Formula	Space group	Case	Theory	Remark	Result	measured
WSSe	Cm	-	DFT-PBE	-	hole mass (harmonic mean over directions) 0.721 m_e	-
cubic perovskite cesium lead bromide	-	-	DFT (LDA)	-	hole mass (harmonic mean over directions) 0.151 m_e	CsPbBr3 (Pnma): hole mass = 0.26 m_e (angle-resolved photoelectron spectroscopy)
Tl2SrPbI6	C2/m	-	DFT-r2SCAN	doubtful	hole mass (harmonic mean over directions) 1.392 m_e	-
In3AlGa2P2As4	C222	-	DFT-r2SCAN	-	hole mass (harmonic mean over directions) 0.124 m_e	-
CsKAgSbCl6	F-43m	-	PW91	-	hole mass (harmonic mean over directions) 0.419 m_e	-
Cs4SnPb3I12	Im-3m	-	optB88-vdW	-	hole mass (harmonic mean over directions) 0.129 m_e	-
CdHgZn2SeS3	Pm	-	DFT (LDA)	-	hole mass (harmonic mean over directions) 0.154 m_e; energy of mixing from CdHgZn2S4 and CdHgZn2Se4 in the Pm structure 16.34 meV/atom	-
Cd3InGaSnO8	Cm	-	DFT-PBEsol	doubtful	hole mass (harmonic mean over directions) 1.434 m_e	-
In4TeSeS2	Cm	-	r2SCAN+D4	-	hole mass (harmonic mean over directions) 0.312 m_e	-
Y2InGa9N12	P1	-	DFT-r2SCAN	doubtful	hole mass (harmonic mean over directions) 3.299 m_e	-
HfZr3O8	P1	-	DFT-PBE	doubtful	hole mass (harmonic mean over directions) 2.485 m_e	-
In3Ga2P5	I-4m2	-	r2SCAN+rVV10	-	hole mass (harmonic mean over directions) 0.194 m_e; shear modulus (Hill average) 40.83 GPa; Young's modulus (Hill average) 104.1 GPa; elastic constant C11 139.4 GPa; elastic constant C12 31.48 GPa; elastic constant C13 59.08 GPa	-
Mg4Sn2SiGeN8	P1	-	LAK	doubtful	hole mass (harmonic mean over directions) 0.679 m_e	-
Mg3SiGe2N3P3	P31m	-	AM05	-	hole mass (harmonic mean over directions) 0.360 m_e	-
Cd4S2TeSe	I-42m	-	PW91	-	hole mass (harmonic mean over directions) 0.197 m_e	-
HfSSe	C2/m	2D sheet, 3 layers thick	DFT (LDA)	-	hole mass (harmonic mean over directions) 0.175 m_e	-